Within r2SCAN, rhombohedral PbSnPBi in R3m is found to have a D(E) averaged from about 0.2 eV below to about 0.2 eV above EF of 0.387 states/eV per atom and an average vF of 7.408 10⁵ m/s. CoAgCu2 in P4/mmm was studied in PET-OMat-S (machine-learned potential), where its atomic volume equals 13.1 Å3/atom. Within LDA, MgZnF4 in Cmmm is found to have a calculated lowest direct band-gap energy E_dir of 5.236 eV. Ir3AuAlB7 in Pm was studied in PBE, where its D(E) averaged from about 0.4 eV below to about 0.4 eV above EF equals 0.259 states/eV per atom. Within PBEsol, rhombohedral ordered Sc0.6In0.2Al0.2N in R3m is found to have a directionally averaged hole effective mass (harmonic mean) of 0.513 m_e. monoclinic Hf2TiNbO8 in Cm was studied in PBEsol, where its maximum spin magnetic moment on a single atom equals 0.315 μB. AlBN2 in P3m1 was studied in GLLB-SC, where its directionally averaged hole effective mass (harmonic mean) equals 0.831 m_e. ScInN2 in R-3m (-2.4% biaxial strain in the (0001) plane) was studied in LDA, where its energy difference ΔE with respect to the unstrained lattice equals 20.49 meV atom⁻¹ and its average in-plane stress (tensile positive) equals -12.14 GPa. CuMnO2 in C2/m was studied in PBEsol, where its lattice parameter a equals 5.527 angstrom, its lattice constant b equals 2.875 angstrom, its c equals 5.841 angstrom, its density equals 5.537 g/cc, its avg. NN distance rNN equals 1.847 angstrom and its cell angle beta (conventional cell) equals 103.6 degrees. Experiment gives it a = 5.592, b = 2.883, c = 5.892 Å (on the paper's own axes) and a density of 5.38 g/cm³ (crednerite). Na6CSe in R-3m was studied in PET-OMat-S (machine-learned potential) (remark: without LO-TO splitting), where its highest optical phonon frequency at Γ equals 397 cm^-1. Li2MnCoP2 in P-4m2 was studied in SCAN, where its calculated band gap Eg equals 0.00 eV. monoclinic CoNiSi4 in C2/m (+3% biaxial strain in the (001) plane) was studied in LDA, where its atomic volume equals 12.8 Å3/atom. Within LDA, cubic ordered Mn3Al0.5Ga0.5C in Fm-3m (+1.6% uniaxial strain along [111]) is found to have a magnetic moment per atom of 0.75 μ_B/atom. Within PET-MAD-S 1.6 (machine-learned potential), hexagonal AlSn in P6_3/mmc is found to have a lowest q = 0 optical phonon frequency ν_opt (minus sign if imaginary) of 89.97 cm^-1. Within PBEsol, Ca2SbNbTe6 in P-3m1 is found to have an atomic volume of 33.7 Å3/atom. cubic LiMg2Ge in Fm-3m was studied in PW91, where its atomic volume equals 19.4 Å3/atom. Within MACE-MPA-0+D3(BJ) (machine-learned potential), orthorhombic SnCSi2O8 in Imm2 is found to have an atomic volume of 10.4 Å3/atom. Within PBE, trigonal Cd2ZnS2Se in P3m1 (remark: doubtful) is found to have a one-third of the trace of the high-frequency dielectric tensor of 6.704 and a directionally averaged long-wavelength refractive index of 2.589. monoclinic HfNb2MoN4 in Cm (+1.5% uniaxial strain along [001], other dimensions held) was studied in PBE, where its avg. NN distance rNN equals 2.199 angstrom, its shortest center-to-vertex distance in the Mo coordination polyhedron equals 2.167 angstrom and its longest Mo bond length in the first coordination shell equals 2.210 angstrom. Within HSE06@PBE, MgZn2O3 in P3m1 (P3m1 order with 33% unlike pairs) is found to have a calculated band gap Eg of 2.97 eV. When MgZn2O3 (alloy, P63mc) is measured, the band gap is 3.99 eV (film, optical transmission). hexagonal germanium disulfide (GeS2) in P6_222 was studied in r2SCAN, where its atomic volume equals 29.2 Å3/atom. Measurements on GeS2 (I-42d) find a volume of 22.88 Å³/atom (diffraction). Within LDA, orthorhombic Sb2WO6 in Aea2 (-2% biaxial strain in the (001) plane) is found to have an atomic volume of 12.7 Å3/atom. In the lab, unstrained Sb2WO6 (P-1) shows a volume of 14.04 Å³/atom (295 K, diffraction). Within PBEsol, tetragonal ordered IrGe0.4Si0.6 in P4/mmm is found to have a formation enthalpy of -0.27 eV/atom. NbW2CN2 in P-6m2 (-1.6% biaxial strain in the (0001) plane) was studied in SCAN, where its D(E) averaged from about 0.2 eV below to about 0.2 eV above EF equals 0.271 states/eV per atom.